First-principles data

rhombohedral Cd₅Mg₂Te₇ (space group No. 160), As-on-Te substitution (site 6 of 7), 1 out of 21
functional: r2SCAN+D4
theoretical widest gap near the Fermi level: 1.283 eV
theoretical gap between filled and empty levels: 0.000 eV

orthorhombic AuLaS₂ (space group No. 57), Cl-on-S substitution (5-fold site), 1 out of 16
functional: hybrid DFT (HSE06)
theoretical widest gap near the Fermi level: 1.909 eV
theoretical gap between filled and empty levels: 0.000 eV

tetragonal SrTiO3 (space group I4/mcm), Lu substituting for Sr, 1 in 8
functional: hybrid DFT (HSE06)
remark: doubtful: the moment doesn't fit the electron count, so bands are partly filled on this k-mesh
theoretical widest gap near the Fermi level: 3.559 eV
theoretical gap between filled and empty levels: 0.000 eV
net spin moment of the cell: 0.743 μB
largest spin moment on one atom: 0.100 μB
measured: undoped SrTiO3 (perovskite, I4/mcm): band gap 3.26 eV (single crystal, 3 K, optical absorption)

InGaAl2P4 (space group I-4), Ge substituting for Al (site 2 of 2), 1 in 10
functional: hybrid DFT (HSE06)
theoretical widest gap near the Fermi level: 2.064 eV
theoretical gap between filled and empty levels: 0.000 eV

chalcopyrite silver gallium ditelluride, In-on-Ga substitution, 1 out of 8
functional: DFT-PBEsol
theoretical widest gap near the Fermi level: 0.244 eV
theoretical gap between filled and empty levels: 0.244 eV
measured: undoped AgGaTe2 (chalcopyrite, I-42d): band gap 1.32 eV (298 K, direct)

triclinic CaCuO₈W₂ (space group No. 2), F-on-O substitution (site 4 of 4), 1 out of 32
functional: r2SCAN+D3(BJ)
theoretical widest gap near the Fermi level: 1.337 eV
theoretical gap between filled and empty levels: 0.000 eV

orthorhombic AlIn₃N₄ (space group No. 31), neutral vacancy on the N sublattice (site 1 of 4), periodic cell with 32 atoms
functional: hybrid DFT (HSE06)
remark: doubtful: the k-mesh, or the interpolation on it, may be too coarse
theoretical widest gap near the Fermi level: 1.659 eV

γ-GaSe (space group R3m), Ir substituting for Ga (site 2 of 2), 1 in 14
functional: HSE06+D3
theoretical widest gap near the Fermi level: 1.283 eV
theoretical gap between filled and empty levels: 1.283 eV
net spin moment of the cell: 2 μB
largest spin moment on one atom: 1.111 μB
measured: undoped GaSe (R3m): band gap 2.0 eV